tetragonal KBa2O5P in I4/mcm by an estimate of Ce³⁺'s light (r2SCAN+U ΔSCF and a learned potential's force constants) -> predicted Stokes shift ΔS of the Ce³⁺ activator 0.79 eV, estimated bandwidth of each component of the Ce³⁺ emission doublet at 300 K 357 meV
triclinic Mg2CaLi4Si2N6 in P-1 by an estimate of Ce³⁺'s light (PBEsol ΔSCF and a learned potential's force constants) -> predicted Stokes shift ΔS of the Ce³⁺ activator 0.23 eV, estimated bandwidth of each component of the Ce³⁺ emission doublet at 300 K 217 meV
rhombohedral TaBa3NaO6 in R-3c by an estimate of Ce³⁺'s light (r2SCAN+U ΔSCF and a learned potential's force constants) -> predicted Stokes shift ΔS of the Ce³⁺ activator 0.37 eV, estimated bandwidth of each component of the Ce³⁺ emission doublet at 300 K 244 meV
Cs3Y2I9 in C2/c by an estimate of Ce³⁺'s light (PBEsol ΔSCF and a learned potential's force constants) -> predicted Stokes shift ΔS of the Ce³⁺ activator 0.31 eV, estimated bandwidth of each component of the Ce³⁺ emission doublet at 300 K 214 meV
Li2SrSiO4 in Ama2 by an estimate of Ce³⁺'s light (r2SCAN+U ΔSCF and a learned potential's force constants) -> predicted Stokes shift ΔS of the Ce³⁺ activator 0.29 eV, estimated bandwidth of each component of the Ce³⁺ emission doublet at 300 K 228 meV
Ba2Si3O8 in P21 by an estimate of Ce³⁺'s light (r2SCAN+U ΔSCF and a learned potential's force constants) -> predicted Stokes shift ΔS of the Ce³⁺ activator 0.21 eV, estimated bandwidth of each component of the Ce³⁺ emission doublet at 300 K 183 meV
monoclinic GdK3Br6 in P2_1/c by an estimate of Ce³⁺'s light (PBEsol ΔSCF and a learned potential's force constants) -> predicted Stokes shift ΔS of the Ce³⁺ activator 0.10 eV, estimated bandwidth of each component of the Ce³⁺ emission doublet at 300 K 124 meV
orthorhombic MgSrSiO4 in Pnma by an estimate of Ce³⁺'s light (r2SCAN+U ΔSCF and a learned potential's force constants) -> predicted Stokes shift ΔS of the Ce³⁺ activator 0.33 eV, estimated bandwidth of each component of the Ce³⁺ emission doublet at 300 K 243 meV
orthorhombic La3Na11H8O6 in Cmmm by an estimate of Ce³⁺'s light (PBEsol ΔSCF and a learned potential's force constants) -> predicted Stokes shift ΔS of the Ce³⁺ activator 0.31 eV, estimated bandwidth of each component of the Ce³⁺ emission doublet at 300 K 267 meV
tetragonal Hf2Al2Sr3SiO12 in I4_1/acd by an estimate of Ce³⁺'s light (r2SCAN+U ΔSCF and a learned potential's force constants) -> predicted Stokes shift ΔS of the Ce³⁺ activator 0.29 eV, estimated bandwidth of each component of the Ce³⁺ emission doublet at 300 K 231 meV
KGd3O2NBr3 in Fmmm by an estimate of Ce³⁺'s light (PBEsol ΔSCF and a learned potential's force constants) -> predicted Stokes shift ΔS of the Ce³⁺ activator 0.39 eV, estimated bandwidth of each component of the Ce³⁺ emission doublet at 300 K 272 meV